Simulation summary

VFePtPd (I-4m2) by r2SCAN meta-GGA (remark: doubtful) → total magnetic moment per atom 0.30 Bohr magnetons per atom
fcc copper, +1.5% biaxial strain in the (110) plane by DFT (PBEsol) → electron-phonon resistivity at 300 K 1.7 μΩ cm; vs measured: unstrained Cu (Fm-3m): resistivity 1.67 μΩ cm (pure copper)
CuNb2Sb3 (P-4m2), +1.5% uniaxial strain along [001], other dimensions held by DFT (PBEsol) → electronic DOS in a window of about ±0.2 eV centered on the Fermi energy 0.615 states/eV per atom, strain energy 3.240 meV/atom, uniaxial normal stress (compression negative) 3.457 GPa
NbNiAl2 (Pmmn), on the lattice of NbNiCu2 by r2SCAN meta-GGA → average nearest-neighbor distance 2.357 Å, mean distance between the aluminum site and the 12 closest atoms 2.619 Å
Ta2AgAl (I4/mmm) by SOGGA → electronic DOS in a window of about ±0.2 eV centered on the Fermi energy 0.618 states/eV per atom, ħω_p (directional average) 5.413 eV, bare in-plane plasma frequency ω_p,ab 6.120 eV, direction-averaged ρλ 10.78 10⁻¹⁶ Ω m², in-plane ρ_0 × λ (⊥ c) 8.874 10⁻¹⁶ Ω m², ρλ product along [001] 18.93 10⁻¹⁶ Ω m²
BaRh2Sb (R-3m) by SG4 → calculated band-gap energy 0.00 eV
Zn3Ga3Te2SeI3 (P31m), on the lattice of Hg3Ga3Te2SeI3 by ωB97X → calculated band-gap energy 5.93 eV
Pd5AgSi (P4/mmm) by DFT (PBEsol) → volume 15.0 Å³/atom
PdZn (C2/m) by DFT (PBEsol) → electronic DOS in a window of about ±0.2 eV centered on the Fermi energy 0.271 states/eV per atom, average Fermi velocity 8.899 10⁵ m/s
Lu3ScSe3O4 (Amm2) by r2SCAN meta-GGA (remark: doubtful: the k-mesh, or the interpolation on it, may be too coarse) → calculated band-gap energy 0.63 eV
Cu2HgPbS4 (I-42m) by PET-OMat-S (machine-learned potential) → G_VRH 19.88 GPa, Hill-averaged Young's modulus 53.56 GPa, single-crystal elastic constant C11 74.27 GPa, single-crystal elastic constant C12 48.83 GPa, single-crystal elastic constant C13 51.26 GPa, single-crystal elastic constant C33 73.98 GPa
Sc3AuGa2AlGe2 (Amm2) by DFT (PBEsol) → Debye temperature from elastic constants 300.7 K
Ir2CoAl3 (P-3m1) by r2SCAN meta-GGA → phonon-limited in-plane resistivity ρ_ab at room temperature 4.112 μΩ cm, c-axis ρ_e-ph at room temperature 4.081 μΩ cm, electron-phonon coupling strength λ 0.083, electron mean free path at room temperature 85.15 nm
BaYSb (P4/nmm) by DFT (PBEsol) (remark: without LO-TO splitting) → maximum zone-center phonon frequency (no LO-TO splitting) 165 cm^-1
TiTa2W (P4/mmm), on the lattice of TiTa2Cr by HSE06 hybrid DFT → electronic DOS in a window of about ±0.2 eV centered on the Fermi energy 1.045 states/eV per atom, average Fermi velocity 4.706 10⁵ m/s
BaCaNiSbO6 (F-43m) by HSE06 hybrid DFT (remark: doubtful: the cell and its end members may not have kept one structure) → energy of mixing ΔE_mix (reference states: Ba2NiSbO6 and Ca2NiSbO6, both in space group Fm-3m) 20.14 meV/atom
Ti3InB4 (Pmmm) by HSE06 hybrid DFT → compression modulus 184 GPa
Hg3S2Se (P-4m2) by PET-OMat-S (machine-learned potential) → ΔH_f -0.14 eV/atom
Rb2ZrCl4Br2 (I4/m) by r2SCAN meta-GGA (remark: without LO-TO splitting) → maximum zone-center phonon frequency (no LO-TO splitting) 306 cm^-1
Cd2HgBe2S5 (R3m) by DFT (PBEsol) → calculated E_g^dir 0.964 eV
ZrInAl2 (I-4m2) by HSE06 hybrid DFT → compression modulus 101 GPa
Al5As3O3 (Pmm2) by DFT (PBEsol) → volume 19.2 Å³/atom
SiGe (P-6m2), +1.2% shear strain between [0001] and [11-20] by DFT-LDA (remark: without LO-TO splitting) → maximum zone-center phonon frequency (no LO-TO splitting) 465 cm^-1; vs measured: Si0.5Ge0.5 (diamond-type random alloy, Fd-3m): highest zone-centre phonon 490 cm⁻¹ (film, 300 K, Raman scattering)
SnPbCd2SeTe3 (Pm) by SevenNet-0 (machine-learned potential) → ΔH_f -0.39 eV/atom